vdW-DF-C09 predicts that the (11-20) surface plane of wurtzite magnesium oxide (9.9 Å thick film) (remark: doubtful: it includes the strain energy of another functional's geometry) has an E_surf of 1.71 J m⁻². Experiment gives MgO (Fm-3m) a mean surface energy of 1 J/m² (298 K, in vacuum or inert gas).

PBE+D3(BJ) gives a neutral vacant S site (next to 3 Nb) in NbWS2Se2 [#156] (24-atom cell, chemical potentials of the pure elements) a ΔE_f of 3.09 eV.

DFT (LDA) gives the (010) surface of β-Ga2Se3 [Cc] (6.0 Å film) a calculated energy gap of 1.37 eV. In the lab, bulk Ga2Se3 (β, Cc) shows a band gap of 2.04 eV (77 K, indirect, electroabsorption).

DFT-r2SCAN predicts that the (100) surface plane of ordered ZnS0.8Te0.2 [#119] (7.8 Å thick film) has an E_vac − E_CBM of 3.38 eV.

DFT-PBEsol predicts that a Hf-for-Ta substitution (site 2 of 2) in ordered Ta0.6Nb0.4C [#12] (11.1% Hf-doped) has an average DOS within approximately ±0.4 eV of the Fermi level of 0.328 states/eV per atom.

r2SCAN+D3(BJ) gives a neutral Mo vacancy (next to 3 S and 3 Se) in Mo2SSe3 [P3m1] (24-atom cell, from the pure elements) a ΔE_f of 6.09 eV.

r2SCAN+rVV10 predicts that an isolated sheet of brucite-type CdH2O2 (N = 3 layers) has a cleavage energy E_cl of 0.63 J m⁻².

DFT-r2SCAN predicts that a neutral Mn-on-Te antisite in MnTe [Cmc21] (32-atom cell, Mn-rich) (remark: doubtful: it includes the strain energy of another functional's geometry) has a ΔE_f of 2.50 eV.

DFT-PBE predicts that the (001) surface plane of MnNi2Ge2 [#63] (9.9 Å thick film) has an E_surf of 0.83 J m⁻².

PET-MAD-S 1.6+D3(BJ) (machine-learned potential) predicts that K2AgP [#63] has an average volume per atom of 27.1 Å^3/atom. As measured, K2AgP (Cmcm) has a volume of 28.14 Å³/atom (diffraction).

revPBE+D3(BJ) gives ordered Sb2S0.5Te2.5 [#2] an average volume per atom of 29.4 Å^3/atom.

DFT-PBE predicts that Si2C (disilicon carbide) [#20] has an average DOS within approximately ±0.4 eV of the Fermi level of 0.065 states/eV per atom.